First-principles data

Compound; Symmetry; System; experiment; Functional; Result
triclinic LaSbB2O6; P-1, no. 2; -; -; PBE; calculated bandgap energy 3.82 eV
4H-SrMnO3; P63/mmc; -; volume = 11.64 Å³/atom (diffraction); r²SCAN+U+rVV10; average volume per atom 11.5 Å^3/atom
monoclinic CrMnLi4O6; C2, no. 5; -; -; r²SCAN+U; "ρ_calc 3.85 g/cc; ΔE vs. competing phases 14 meV per atom"
trigonal Cu3CsSe2; P-3m1, no. 164; compare: mixture; -; LDA; "V_LDA 26.81 Å^3/atom; E_form calculated within the LDA -0.362 eV/atom"
triclinic IrCuCa2O6; P-1, no. 2; -; -; r2SCAN; heat of formation -1.80 eV/atom
monoclinic FeSrGe; P21/m, no. 11; -; -; r2SCAN; "largest atomic magnetic moment 2.82 μ_B; saturation magnetization 0.00 T; magnitude of the spin polarization at the Fermi level 0.0 %; magnetic energy difference ΔE = E_other − E_FM (lowest-energy other order) -76 meV per magnetic atom"
monoclinic BaS4O13; C2/c, no. 15; -; -; G0W0 with the Bethe-Salpeter equation (from r²SCAN); "calculated optical gap E_opt from G_0W_0 plus the Bethe-Salpeter equation 6.39 eV; lowest direct excitonic transition energy from G₀W₀ and the Bethe–Salpeter equation 6.39 eV; calculated binding energy of the exciton associated with the optical gap 2.70 eV"
2H delafossite cuprous chromite; -; -; CuCrO2 (delafossite 3R, R-3m): formation enthalpy = -670.8 kJ/mol, or -1.738 eV/atom (powder, 298 K, third-law analysis of literature emf data with measured heat capacity); r2SCAN; heat of formation -1.76 eV/atom
rhombohedral K2CoSe2O6; R-3m, no. 166; -; -; r²SCAN+U; magnetic moment per atom 0.00 Bohr magnetons per atom
orthorhombic AgSbSBr2; Cmcm, no. 63; -; -; HSE06; calculated bandgap energy 1.17 eV
monoclinic Al2Ga2InAs5; C2, no. 5; -; -; r²SCAN+rVV10; "ρ_calc 4.81 g/cc; ΔE vs. competing phases 7 meV per atom; cohesive energy per atom 3.63 eV/atom"
triclinic NiY6I10; P-1, no. 2; -; -; PBEsol, Reuss's bound at 300 K; Reuss-averaged bulk modulus at 300 K (PBEsol) 14 GPa